Calculated properties

[rev-vdW-DF2] Pb2SSe [No. 123]: computed Eg = 0.27 eV; vs observed: PbS0.5Se0.5 (alloy, Fm-3m): band gap 0.33 eV (300 K)
[PET-MAD-S 1.6 (machine-learned potential)] LiAg2Al [No. 225], on the lattice of LiAg2In: isotropic aggregate VP = 3.388 km/s, polycrystalline transverse sound velocity = 2.053 km/s, Debye temperature derived from elastic moduli = 258.5 K
[PBEsol] Ca3GeO [Pm-3m], on the lattice of Ca3PbO (remark: doubtful: the gap is so narrow that the bands may be crossed or inverted): computed minimum direct band gap = 0.033 eV; vs observed: unstrained Ca3GeO (Imma): band gap 0.8 eV (powder, diffuse reflectance)
[PBE+D3] Au2CuIn3Sn6 [No. 156], +0.8% biaxial strain in the (0001) plane: DOS within ~0.4 eV of EF = 0.447 states/eV per atom
[r2SCAN+rVV10] beta-germanium nitride, started as P63: computed minimum direct band gap = 2.509 eV
[MACE-MPA-0 (machine-learned potential)] ScInGa2O6 [No. 146], -3.6% uniaxial strain along [1-100]: E(ε) − E(0) = 9.580 meV/atom, uniaxial stress (tension positive) = -7.625 GPa
[PBEsol] Si4C3Ge [No. 6], +2% biaxial strain in the (001) plane, other dimensions held: DOS within ~0.2 eV of EF = 0.124 states/eV per atom, E(ε) − E(0) = 11.05 meV/atom, mean in-plane normal stress in the tension-positive convention = 6.924 GPa
[PBE] CuSiO3 [Ibam]: total magnetic moment per atom = 0.20 Bohr magnetons per atom
[PBE+U] RbSr2V3O10 [No. 123]: total magnetic moment per atom = 0.00 Bohr magnetons per atom
[PET-OMAD-S (machine-learned potential)] Mg2HgPAs [No. 156]: average volume per atom = 20.4 A^3/atom
[PBEsol] AlBN2 [No. 156], +3% biaxial strain in the (0001) plane (remark: without LO-TO splitting): ω_max(Γ) = 1017 cm⁻¹
[rev-vdW-DF2] Si5C4Ge [R3m]: lattice parameter along the a axis = 2.895 angstrom, length of lattice vector c = 51.38 angstrom, mass density = 3.489 g/cm3, average nearest-neighbor distance = 1.901 angstrom